Calculated properties

At the HSE level, W substituting for Sn in Cu2ZnSnS4 [I-42m] (1 in 5) shows a calculated largest eigenvalue gap in the neighborhood of the Fermi level of 0.959 eV, a calculated gap between the highest occupied and lowest unoccupied levels of 0.959 eV, a net magnetic moment of the simulation cell (spin only) of 2 μ_B and a largest single-site spin moment (m_max) of 1.180 μ_B. At the HSE level, a neutral Cu monovacancy (next to 8 Cu and 4 Pd) in RhPdCu6 [P4/mmm] (32-site supercell, all Δμ = 0 relative to the elemental phases) (remark: doubtful: it includes the strain energy of another functional's geometry) shows a formation energy E_f of 1.11 eV. According to r²SCAN+rVV10, a neutral Zr monovacancy in ZrCo4Au [F-43m] (24 atoms/cell) has a near-Fermi-level density of states (DOS, window half-width ≈ 0.4 eV) of 0.928 states/eV per atom, a spin polarization around the Fermi energy of -54.06 %, a net magnetic moment of the simulation cell (spin only) of 26.95 μ_B and a largest single-site spin moment (m_max) of 1.915 μ_B. According to HSE, the (110) face of Ti5WCo4 [P4/mmm] (8.5-Å-thick slab) has a near-Fermi-level density of states (DOS, window half-width ≈ 0.2 eV) of 0.530 states/eV per atom. At the N12 level, a Mg-for-Ta substitution in γ′-TaCo3 (1 in every 8 substituted) shows a near-Fermi-level density of states (DOS, window half-width ≈ 0.4 eV) of 1.228 states/eV per atom. According to HSE, the (10-11) face of LaY4Al2 [R-3m] (9.0-Å-thick slab) has a work function of 2.69 eV. At the r²SCAN level, FeTa2O6 [C2/m] shows a mean atomic volume of 12.4 Å^3/atom. In the lab, FeTa2O6 (P42/mnm) shows a volume of 11.52 Å³/atom (diffraction). According to HSE, the (110) face of Co4CuGa5 [P4/mmm] (6.0-Å-thick slab) has a net magnetization of 0.69 Bohr magnetons per atom. At the r²SCAN level, RuRh4Pt7 [P-3m1] shows a ΔHf of 0.01 eV atom⁻¹. At the GGA-PBEsol level, the (100) surface of AgCuAl2Te4 [I-42m] (9.1 Å film) shows a conduction band minimum below the vacuum level of 4.40 eV. According to EV93, the (10-10) face of SrAgIn [P-62m] (13.5-Å-thick slab) has a work function of 2.26 eV. At the HSE level, La2Ir3AgGa4 [P-4m2] shows a near-Fermi-level density of states (DOS, window half-width ≈ 0.4 eV) of 0.585 states/eV per atom. According to PET-MAD-S 1.6+D3(BJ) (machine-learned potential), a neutral S monovacancy (site 5 of 5) in Sn2Pt2S5Se3 [Pm] (24-site supercell, all Δμ = 0 relative to the elemental phases) has a formation energy E_f of 2.31 eV. According to PBEsol+SOC, the (100) face of YbMn2Ge2 [I4/mmm] (3.9-Å-thick slab) has a γ_surf of 1.70 J/m^2. At the v2-sregTM level, a neutral B interstitial in MgY4Te5 [I4/m] (30-atom cell) shows a near-Fermi-level density of states (DOS, window half-width ≈ 0.4 eV) of 0.439 states/eV per atom. At the HSE level, an O-for-F substitution (next to 1 Co and 2 Mg) in MgCoF4 [Cmmm] (6.25% O-doped, +1% (001) epitaxial strain ({001} in tetragonal indexing)) shows a calculated gap between the highest occupied and lowest unoccupied levels of 2.522 eV and a net magnetic moment of the simulation cell (spin only) of 13 μ_B. According to PBEsol+DMFT, Ni2AgSn4 [R-3m] has a calculated energy gap of 0.00 eV. At the OFR2 level, Ni substituting for Zn (8-fold site) in Ca5Zn3 [Fmmm] (1 in 12) shows a near-Fermi-level density of states (DOS, window half-width ≈ 0.4 eV) of 0.825 states/eV per atom. According to GGA-PBEsol, the (101) face of PtAu4 [I4/m] (6.9-Å-thick slab) has a near-Fermi-level density of states (DOS, window half-width ≈ 0.2 eV) of 0.351 states/eV per atom. At the HSE level, a neutral Na monovacancy (site 2 of 2) in Na2BiInSe4 [P2/m] (32-site supercell, all Δμ = 0 relative to the elemental phases) (remark: doubtful: it includes the strain energy of another functional's geometry) shows a formation energy E_f of 3.05 eV. According to DFT-LDA, the (110) face of AgSnSb [F-43m] (4.8-Å-thick slab) (remark: doubtful) has a work function of 4.63 eV. At the WC level, the (001) face of Ag8Cu [C2/m] (10.7-Å-thick slab) (remark: doubtful) shows a near-Fermi-level density of states (DOS, window half-width ≈ 0.2 eV) of 0.285 states/eV per atom. According to HSE, a Ge-for-Pd substitution in orthorhombic PdSi (1 in every 16 substituted) has a near-Fermi-level density of states (DOS, window half-width ≈ 0.4 eV) of 0.259 states/eV per atom. At the GGA-PBEsol level, the (110) face of Ti2TaMn3 [P4/mmm] (4.2-Å-thick slab) shows a near-Fermi-level density of states (DOS, window half-width ≈ 0.2 eV) of 1.410 states/eV per atom.